ordered In$_{0.5}$AlGa$_{0.5}$S$_{3}$ (space group No. 146) was studied in DFT-LDA, where its formation energy equals -0.9 eV atom⁻¹. Within r²SCAN, Pb$_{5}$HgS$_{3}$Te$_{3}$ (space group No. 156) is found to have a formation energy of -0.3 eV atom⁻¹. Within GGA-PBE, GeBiSbTe4 (space group I-4m2) is found to have a formation energy of 0.0 eV atom⁻¹. Within GGA-PBEsol, CSi$_{9}$ (space group No. 160) (remark: doubtful: it includes the strain energy of another functional's geometry) is found to have a formation energy of 0.2 eV atom⁻¹. InCuO (space group Cmme) was studied in GGA-PBEsol (remark: doubtful: it includes the strain energy of another functional's geometry), where its formation energy equals -0.4 eV atom⁻¹. TiWO$_{5}$ (space group No. 107) was studied in LAK (remark: doubtful: it includes the strain energy of another functional's geometry), where its formation energy equals -2.6 eV atom⁻¹. Within PET-OMAD-S (machine-learned potential), alpha-caesium lead chloride is found to have a formation energy of -1.5 eV atom⁻¹. ordered Sn$_{0.5}$Ge$_{0.25}$Si$_{0.25}$ (space group No. 11) was studied in optB86b-vdW (remark: doubtful: it includes the strain energy of another functional's geometry), where its formation energy equals 0.1 eV atom⁻¹. Within GGA-PBE, W$_{2}$Ir$_{3}$Co$_{3}$ (space group No. 38) (remark: doubtful: it includes the strain energy of another functional's geometry) is found to have a formation energy of -0.2 eV atom⁻¹. ordered MoS$_{0.5}$Se$_{0.25}$Te$_{1.25}$ (space group No. 156) was studied in DFT-LDA, where its formation energy equals -0.5 eV atom⁻¹. Within PET-OMat-S+D3(BJ) (machine-learned potential), InGa3N4 (space group P3m1) is found to have a formation energy of -0.4 eV atom⁻¹. Within GGA-PBEsol, TeCr$_{3}$O$_{8}$ (space group No. 6) (remark: doubtful: it includes the strain energy of another functional's geometry) is found to have a formation energy of -1.6 eV atom⁻¹. Within GGA-PBE, ordered Mo$_{2}$Ga$_{0.5}$Al$_{0.5}$C (space group No. 187) (remark: doubtful: it includes the strain energy of another functional's geometry) is found to have a formation energy of -0.2 eV atom⁻¹. Within WC, InB$_{2}$N$_{3}$ (space group No. 156) (remark: doubtful: it includes the strain energy of another functional's geometry) is found to have a formation energy of -0.1 eV atom⁻¹. ordered Ge$_{0.75}$Sn$_{0.25}$ (space group No. 186) was studied in PBE+D2 (remark: doubtful: it includes the strain energy of another functional's geometry), where its formation energy equals 0.1 eV atom⁻¹. In the lab, Sc2O3 (Ia-3) shows a formation enthalpy of -1908.7 kJ/mol (298 K). Sc2O3 (space group P-3m1) was studied in GGA-PBE, where its formation energy equals -3.4 eV atom⁻¹. As measured, CoPt (P4/mmm) has a formation enthalpy of -25 kJ/mol (thermochemical compilation). CoPt (space group No. 221) was studied in GGA-PBE, where its formation energy equals 0.1 eV atom⁻¹. ordered PbZr$_{0.5}$Ti$_{0.5}$O$_{3}$ (space group No. 107) was studied in GGA-PBE (remark: doubtful: it includes the strain energy of another functional's geometry), where its formation energy equals -2.4 eV atom⁻¹. Au$_{2}$PbHfO$_{4}$ (space group No. 164) was studied in GGA-PBEsol, where its formation energy equals -1.2 eV atom⁻¹. Within PET-OMat-S (machine-learned potential), AlNbCo$_{6}$ (space group No. 123) is found to have a formation energy of -0.2 eV atom⁻¹. Within r²SCAN, Ba$_{3}$HfSn$_{2}$O$_{9}$ (space group No. 164) (remark: doubtful: it includes the strain energy of another functional's geometry) is found to have a formation energy of -2.9 eV atom⁻¹. BiAlO$_{3}$ (space group No. 74) was studied in MACE-MPA-0 (machine-learned potential), where its formation energy equals -2.2 eV atom⁻¹. An atomically thin sheet of ZrPtSe$_{4}$ was studied in PET-OMat-S (machine-learned potential), where its formation energy equals -0.8 eV atom⁻¹. Within r²SCAN, CdSnPSb (space group R3m) (remark: doubtful: it includes the strain energy of another functional's geometry) is found to have a formation energy of -0.1 eV atom⁻¹.